Task: estimate the r2SCAN0 result for double perovskite barium magnesium tungstate (Fm-3m).
Answer: static k value 20.0
In experiments on it, the static permittivity is 20 (perovskite, ceramic, microwave frequency).

Q: What does HSE06+D3 give for Li2SO4·H2O (P21)?
A: The computed Eg is 7.87 eV.

Q: What does HSE06+D3 give for fcc Ir (Fm-3m)?
A: The bulk modulus B is 439 GPa.
When it is measured, the bulk modulus is 355 GPa (fcc).

Task: estimate the PBE0 result for spinel tricobalt tetroxide.
Answer: computed minimum direct energy gap 4.31 eV

Task: estimate the revPBE+D3 result for EuK2GeSe5 (P21/c).
Answer: Eu spin moment 6.74 μB

Q: What does AM05 give for Heusler Pd2HfAl (Fm-3m)?
A: The cell length a is 6.346 angstrom.
Experiment gives it a = 6.373 Å (polycrystal, powder X-ray diffraction).

Q: What does MS2 give for antifluorite K2O (Fm-3m)?
A: The cell length a is 6.378 angstrom.
In the lab, K2O (Fm-3m) shows a = 6.436 Å (anti-fluorite, 298 K).

Task: estimate the G0W0 and the Wannier-Mott model, for the lowest exciton, which may be dark or indirect result for beta-ruthenium tetraphosphide (geometry optimized with r2SCAN) (remark: estimated for the indirect exciton, with the direct one at 1.79 eV, and with the binding by the Wannier–Mott model).
Answer: computed optical energy gap 1.61 eV
Experiment gives it a band gap of 0.64 eV (h, triclinic, powder, 400 to 550 K, thermal gap, twice the resistivity activation energy, resistivity vs temperature).